{"compound": "NpFe2Ge2", "space_group": "C2/m", "method": "r²SCAN", "volume [Å³/atom]": 17.2}
{"compound": "tetragonal MgGa₂Te₄", "space_group": "I4̄2m", "method": "rev-vdW-DF2", "volume [Å³/atom]": 32.1}
{"compound": "LaPt2Si2", "space_group": "P4/nmm", "method": "PBE", "volume [Å³/atom]": 18.5}
{"compound": "cubic MgPo", "space_group": "F4̄3m", "method": "r2SCAN+rVV10", "volume [Å³/atom]": 36.4}
{"compound": "monoclinic Nb₂SCl₃", "space_group": "C2/m", "method": "r²SCAN", "volume [Å³/atom]": 22.7}
{"compound": "Cs2KCrCl6", "space_group": "Fm-3m", "method": "r2SCAN+U", "volume [Å³/atom]": 30.5}
{"compound": "orthorhombic NiPtSi", "space_group": "Pnma", "system": "treated as non-magnetic", "method": "r²SCAN", "volume [Å³/atom]": 12.6}
{"compound": "tetragonal K₂NiF₅", "space_group": "P4/mmm", "method": "r²SCAN", "volume [Å³/atom]": 16.0}
{"compound": "triclinic K₂V₃O₈", "space_group": "P1", "method": "r²SCAN", "volume [Å³/atom]": 16.0}
{"compound": "zircon-type CeVO₄", "experimental value": "volume 14.83 Å³/atom (diffraction)", "method": "r2SCAN+U", "volume [Å³/atom]": 14.8}
{"compound": "tetragonal ZnCl₂", "space_group": "I4₁/amd", "experimental value": "ZnCl2 (P21/c): volume 25.10 Å³/atom (diffraction)", "method": "r²SCAN", "volume [Å³/atom]": 22.1}
{"compound": "Ba7Mn16P16", "space_group": "C2/m", "method": "r²SCAN", "volume [Å³/atom]": 21.7}